First-principles data

At the MEAM (force field) level, bcc Pt shows an average volume per atom of 15 Å^3/atom. When Pt (Fm-3m) is measured, the volume is 15.09 Å³/atom (diffraction).

According to r²SCAN, β-Ga2Se3 (+1.5% (010) biaxial strain) has a static k value of 11.

According to rVV10, TiZrHfSe6 (space group P312, trigonal) has a lowest Γ-point phonon frequency excluding acoustic modes (imaginary reported as negative) of 55.80 cm^-1.

According to GGA-PBEsol, La2AuNi2 (space group Immm) has an average volume per atom of 20 Å^3/atom.

According to PET-OMat-S (machine-learned potential), Co4PtNi (space group P6/mmm) (at 9 GPa) (remark: without LO-TO splitting) has a highest Γ-point phonon frequency of 305 cm^-1.

At the r²SCAN level, Pd2Cl3F5 (space group Cm, monoclinic) shows an average distance from F to the nearest atom of 1.937 Å and an average distance from Cl to the nearest atom of 2.238 Å.

According to HSE, Fr6Se2IBr (space group P-6m2, hexagonal) (+2% (0001) biaxial strain) has a calculated minimum direct energy gap of 1.974 eV.

At the r²SCAN level, Hf2OSe (space group R3m, rhombohedral) shows a density of states N(E) averaged over approximately E_F ± 0.2 eV of 0.330 states/eV per atom, an average Fermi velocity of 5.132 10⁵ m/s, a Drude ħω_p (rms average over x, y and z) of 4.558 eV, an in-plane Drude plasma frequency of 4.890 eV, an intraband plasma frequency ω_p (E ∥ c) of 3.807 eV and an orientation-averaged ρλ product of 15.59 10⁻¹⁶ Ω m².

According to PET-OMat-S (machine-learned potential), GaCu2SbSe4 (space group I-42m, tetragonal) has a formation energy of -0.3 eV atom⁻¹.

At the GGA-PBEsol level, Co9MoV2 (space group P-3m1, trigonal) shows a v_L (polycrystal) of 7.347 km s⁻¹, a polycrystalline shear wave velocity of 4.240 km s⁻¹ and a Debye temperature from elastic wave velocities of 637.0 K.

According to HSE, CdNiC2O6 (space group R-3) has a formation energy of -1.5 eV atom⁻¹.

At the rVV10 level, 2H-WSe2 (space group P6_3/mmc, hexagonal) (+1.5% (0001) biaxial strain) shows a lowest Γ-point phonon frequency excluding acoustic modes (imaginary reported as negative) of 20.80 cm^-1, a Tr(κ_L)/3 at room temperature of 28.44 W/(m·K), a 300 K lattice thermal conductivity (LTC) transverse to the c axis of 41.30 W/(m·K), a c-axis κ_lat at room temperature of 2.722 W/(m·K) and an orientation-averaged phonon thermal conductivity at room temperature for isotopically pure material of 30.20 W/(m·K). As measured, unstrained WSe2 (P63/mmc) has a thermal conductivity of 2.45 W/(m K) (along c, 295 K, time-domain thermoreflectance) and a thermal conductivity of 40 W/(m K) (in the basal plane, 295 K, time-domain thermoreflectance).

According to GW (G0W0@r2SCAN), CdScCsBr6 (space group P312, trigonal) has a calculated electronic band gap of 5.7 eV.

According to r2SCAN+D3(BJ)-ATM, Al6Cu2NbTi3 (space group R3m, rhombohedral) has a formation energy of -0.4 eV atom⁻¹.

According to GGA-PBEsol, InRbC2O6 (space group R-3, rhombohedral) has a lowest Γ-point phonon frequency excluding acoustic modes (imaginary reported as negative) of 72.74 cm^-1, a direction-averaged optical dielectric constant of 2.776, a static refractive index n(0) averaged over directions of 1.666 and an extraordinary minus ordinary refractive index of -0.236.

At the WC level, Sn2NiBaGe (space group I4mm, tetragonal) shows an average volume per atom of 23 Å^3/atom.